compound  space group  case  measured  theory  remark  result
Zn4SO3  #215  -  -  DFT (r2SCAN)  doubtful  mean lattice thermal conductivity at 300 K 20.80 W/(m K)
h-BN  P63/mmc  +1% uniaxial strain along [11-20]  unstrained BN (hexagonal, P63/mmc): thermal conductivity = 0.2 W/(cm K) (ceramic, 293 K, hot-pressed), thermal conductivity = 1.7 W/(m K) (polycrystal, along c, 298 K, pyrolytic BN, textured)  rev-vdW-DF2  doubtful: two programs disagree under rev-vdW-DF2  mean lattice thermal conductivity at 300 K 271.3 W/(m K); lattice thermal conductivity along the c axis at 300 K 7.025 W/(m K); mean lattice thermal conductivity at 300 K with a single isotope of each element 321.9 W/(m K)
lanthanum niobium vanadium oxide (La2NbVO8)  #119  -  -  PET-OMat-S (machine-learned potential)  -  mean lattice thermal conductivity at 300 K 4.338 W/(m K); lattice thermal conductivity across the c axis at 300 K 3.642 W/(m K); lattice thermal conductivity along the c axis at 300 K 5.730 W/(m K); mean lattice thermal conductivity at 300 K with a single isotope of each element 4.342 W/(m K)
beryllium oxide (BeO)  #216  at 8 GPa  BeO (P63mc) at ambient pressure: thermal conductivity = 240 W/(m K) (298 K)  PET-OMat-S+D3(BJ) (machine-learned potential)  -  mean lattice thermal conductivity at 300 K 370.7 W/(m K); mean lattice thermal conductivity at 300 K with a single isotope of each element 378.0 W/(m K)
indium gallium nitride (InGaN2)  #166  -  -  DFT (r2SCAN)  -  mean lattice thermal conductivity at 300 K 6.315 W/(m K); lattice thermal conductivity across the c axis at 300 K 5.808 W/(m K); lattice thermal conductivity along the c axis at 300 K 7.328 W/(m K); mean lattice thermal conductivity at 300 K with a single isotope of each element 6.328 W/(m K)
zirconium tin oxide (ZrSnO4)  #119  -  -  PET-OMAD-S (machine-learned potential)  -  mean lattice thermal conductivity at 300 K 15.73 W/(m K); lattice thermal conductivity across the c axis at 300 K 19.05 W/(m K); lattice thermal conductivity along the c axis at 300 K 9.082 W/(m K); mean lattice thermal conductivity at 300 K with a single isotope of each element 15.95 W/(m K)
Cd2ZnSe3  P3m1  -  Cd2ZnSe3 (alloy, P63mc): thermal conductivity = 2.449 W/(m K) (295 K, photopyroelectric diffusivity and effusivity)  PET-MAD-S 1.6 (machine-learned potential)  -  mean lattice thermal conductivity at 300 K 5.139 W/(m K); lattice thermal conductivity across the c axis at 300 K 5.218 W/(m K); lattice thermal conductivity along the c axis at 300 K 4.981 W/(m K); mean lattice thermal conductivity at 300 K with a single isotope of each element 5.240 W/(m K)
Li2MgZnAs2  P-4m2  1 + 1 superlattice  -  PET-OMat-S (machine-learned potential)  -  mean lattice thermal conductivity at 300 K 4.126 W/(m K); lattice thermal conductivity across the c axis at 300 K 4.481 W/(m K); lattice thermal conductivity along the c axis at 300 K 3.417 W/(m K); mean lattice thermal conductivity at 300 K with a single isotope of each element 4.236 W/(m K)
Cu3AsTe4  #121  -1% uniaxial strain along [100]  unstrained Cu3AsTe4 (phase not stated): thermal conductivity = 5.9 W/(m K) (300 K)  PET-OMat-S (machine-learned potential)  metallic, and in good metals electrons carry most of the heat; the lattice part leaves out scattering by electrons, so may be too high  mean lattice thermal conductivity at 300 K 4.068 W/(m K); lattice thermal conductivity across the c axis at 300 K 4.391 W/(m K); lattice thermal conductivity along the c axis at 300 K 3.422 W/(m K); mean lattice thermal conductivity at 300 K with a single isotope of each element 4.124 W/(m K)
sodium lutetium sulfide (NaLuS2)  #166  -  -  DFT (r2SCAN)  -  mean lattice thermal conductivity at 300 K 4.604 W/(m K); lattice thermal conductivity across the c axis at 300 K 5.697 W/(m K); lattice thermal conductivity along the c axis at 300 K 2.420 W/(m K); mean lattice thermal conductivity at 300 K with a single isotope of each element 4.620 W/(m K)
sphalerite-type cadmium selenide  -  +2% biaxial strain in the (110) plane  unstrained CdSe (wurtzite, P63mc): thermal conductivity = 0.09 W/(cm K) (300 K)  PET-MAD-S 1.6 (machine-learned potential)  -  mean lattice thermal conductivity at 300 K 9.377 W/(m K); mean lattice thermal conductivity at 300 K with a single isotope of each element 9.628 W/(m K)
cubic indium nitride  -  -  InN (wurtzite, P63mc): thermal conductivity = 1 W/(cm K), or 100 W/(m K) (300 K)  DFT (PBEsol)  -  mean lattice thermal conductivity at 300 K 113.9 W/(m K); mean lattice thermal conductivity at 300 K with a single isotope of each element 115.3 W/(m K)